DFT results

| compound | symmetry | system | experiment | theory | result |
|---|---|---|---|---|---|
| Sn2SeBr2 | R-3m | - | - | DFT-HSE06 | theoretical bandgap energy 1.2 eV |
| KVMoCl6 | P1 | - | - | r²SCAN+U+rVV10 | formation energy -1.6 eV per atom |
| LiAlSi | F-43m | - | - | DFT-PBE | calculated density 1.97 g/cm3; decomposition energy (negative if stable) -86 meV/atom; cohesive energy per atom 3.42 eV per atom |
| CoMoCl6 | C2 | element: Mo | - | PBEsol+U+V (U and V by linear response) | maximum local magnetic moment (PBEsol+U+V) 2.66 μ_B |
| ThGeF8 | Cm | - | - | r²SCAN+rVV10 | calculated density 5.11 g/cm3; cohesive energy per atom 5.25 eV per atom |
| LiBi2FeS5 | C2/m | - | - | DFT-r2SCAN | formation energy -0.6 eV per atom |
| Ba3GeCl2 | Fddd | no spin | - | HSEsol | theoretical bandgap energy 0.4 eV |
| Co3TeO6 | R3 | - | - | r²SCAN+rVV10 | formation energy -1.2 eV per atom |
| TlCuPSe3 | P2_1/c | - | - | DFT-r2SCAN | net spin moment 0.0 Bohr magnetons per atom |
| FeNbF6 | P-1 | - | - | r²SCAN+U | theoretical bandgap energy 0.7 eV |
| Cs3Al2F9 | R3m | - | - | DD-RSH-CAM with spin-orbit coupling | theoretical bandgap energy 13.3 eV |
| Ba3CaSi2O8 | P-3m1 | - | - | DFT-r2SCAN | cell volume per atom 15 A^3/atom |
| Hg3SiSe2F6 | P-3m1 | - | - | r²SCAN+rVV10 | formation energy -2.0 eV per atom |
| Ca2BC2N2(CN) | Imm2 | - | - | DFT-r2SCAN | net spin moment 0.0 Bohr magnetons per atom |
| KOsO2F2 | C222_1 | - | - | r²SCAN+rVV10 | largest atom-resolved magnetic moment 0.89 μ_B; magnetic polarization J 0.00 T; energy of the lowest non-ferromagnetic order relative to the ferromagnetic state -111 meV per magnetic atom |
| LiMgFeF6 | Cmm2 | - | - | r²SCAN+U | cell volume per atom 11 A^3/atom |
| EuRhIr | Imma | - | - | DFT-r2SCAN | formation energy -0.6 eV per atom |
| rubidium aluminium molybdate (RbAlMo2O8) | P-3 | - | - | DFT-r2SCAN | theoretical minimum direct band gap 4.48 eV |
| Li5Nd4LuSe2S8 | P-1 | (001) surface, another cut | - | DFT-r2SCAN | surface energy per unit area 0.8 J m⁻² |
| ordered Ba0.5Ca0.5CO3 | P2_1/m | - | - | DFT-r2SCAN | net spin moment 0.0 Bohr magnetons per atom |
| SbNH3Cl7 | P1 | - | - | DFT-r2SCAN | formation energy -0.6 eV per atom |
| yttrium oxide bromide (YOBr) | Cmcm | - | - | r²SCAN+D3 | cell volume per atom 22 A^3/atom |
| EuVN2 | R-3m | - | - | DFT-PBE | theoretical bandgap energy 0.0 eV |
| SrCoO2 | I-42d | - | - | DFT-r2SCAN | cell volume per atom 14 A^3/atom |
| La2CrO4 | I4/mmm | - | - | r²SCAN+U | formation energy -3.3 eV per atom |
| Na3PS4 | I-43m | - | Na3PS4 (P-421c): band gap = 4.05 eV (powder, UV-vis diffuse reflectance) | GW (G0W0 from r²SCAN) | theoretical bandgap energy 4.5 eV |
| LiSr2ScSi2 | Pmc2_1 | - | - | DFT-r2SCAN | net spin moment 0.0 Bohr magnetons per atom |
| Lu2In | P6_3/mmc | - | - | DFT-r2SCAN | largest atom-resolved magnetic moment 0.13 μ_B; magnetic polarization J 0.06 T; magnitude of the spin polarisation P at the Fermi energy 36 %; energy of the lowest non-ferromagnetic order relative to the ferromagnetic state 1 meV per magnetic atom |
| IrTeI | F-43m | - | - | r²SCAN+rVV10 | cell volume per atom 29 A^3/atom |
| triiron tetraoxide (Fe3O4) | I4_1/amd | double counting: following, kelvin: 600 | - | PBEsol+DMFT at 600 K | proportion of states on the magnetic ions at the poorer edge of the DMFT band gap, defined as 0 if the gap is absent or set by a broad band 55 % |
| V2O3F4 | C2/c | - | - | r²SCAN+U | cell volume per atom 13 A^3/atom |
| Ba2SrBN3 | P4mm | - | - | DFT-HSE06 | theoretical bandgap energy 1.3 eV |